First-principles data

[PBE0@PBE] Ga2AlSbAs2 (Cm): calculated smallest direct gap = 1.808 eV
[PBEsol] YGaAlN3 (P3m1), on the lattice of YScAlN3: calculated smallest direct gap = 1.530 eV
[HSE06@PBE] PbIn2O4 (Ama2), +1.5% shear strain between [001] and [010]: calculated smallest direct gap = 3.647 eV
[HSE06@PBE] zinc oxide (ZnO) (F-43m): calculated smallest direct gap = 2.554 eV; vs measured: band gap 3.27 eV (zinc blende)
[r2SCAN] Cu2InAlO4 (P-3m1), -1.6% biaxial strain in the (0001) plane: calculated smallest direct gap = 1.780 eV
[rev-vdW-DF2] Tl2ClI (Amm2), -2.4% biaxial strain in the (001) plane, other dimensions held: calculated smallest direct gap = 1.717 eV
[HSE06@PBE] HgCd4Te5 (I-4): calculated smallest direct gap = 1.029 eV; vs measured: HgCd4Te5 (alloy, F-43m): band gap 1.05 eV (300 K, optical transmission)
[PBEsol] HfZr3O8 (R-3m), at 7.5 GPa: calculated smallest direct gap = 3.701 eV
[HSE06@PBE] Cd2STe (P-4m2), +1.5% biaxial strain in the (110) plane, other dimensions held: calculated smallest direct gap = 1.044 eV
[vdW-DF-cx] Li2HfWO6 (R3): calculated smallest direct gap = 3.112 eV
[PBE0@PBE] Zn2SnSiO6 (R3), +1.2% biaxial strain in the (0001) plane: calculated smallest direct gap = 4.981 eV
[r2SCAN] TiSiN2O (Cc): calculated smallest direct gap = 2.841 eV
[HSE06@PBE] aluminum nitride (AlN) (Pa-3): calculated smallest direct gap = 3.662 eV; vs measured: AlN (F-43m): smallest direct gap 5.93 eV (film, spectroscopic ellipsometry)
[HSE06@PBE] Sr3LaTa3O12 (R3m): calculated smallest direct gap = 5.022 eV
[HSE06@PBE] W2Mo2S3Se5 (P3m1), -1.6% biaxial strain in the (0001) plane: calculated smallest direct gap = 1.858 eV
[GLLB-SC] BaFCl (P4/nmm), -1.5% biaxial strain in the (100) plane, other dimensions held: calculated smallest direct gap = 9.183 eV
[HSE03] BAl3As4 (Amm2): calculated smallest direct gap = 0.989 eV
[HSE06@PBE] CsBaI3 (Pm-3m), on the lattice of CsPbI3: calculated smallest direct gap = 4.641 eV
[PBE] cubic strontium magnesium molybdate: calculated smallest direct gap = 2.148 eV; vs measured: Sr2MgMoO6 (I4/m): band gap 2.7 eV (powder, diffuse reflectance)
[LAK] CaSrHf2O6 (P4/mmm): calculated smallest direct gap = 4.917 eV
[PBEsol] Cd2Zn3S5 (R3m), +2.4% biaxial strain in the (0001) plane: calculated smallest direct gap = 1.377 eV
[PBE] Cu2PbGeSe4 (I-4), -3% biaxial strain in the (001) plane (remark: doubtful: the gap is so narrow that the bands may be crossed or inverted): calculated smallest direct gap = 0.504 eV
[HSE06@PBE] PbSnP2 (R3m): calculated smallest direct gap = 1.223 eV
[PBEsol] NaMgP (P63mc), +0.75% biaxial strain in the (0001) plane: calculated smallest direct gap = 0.840 eV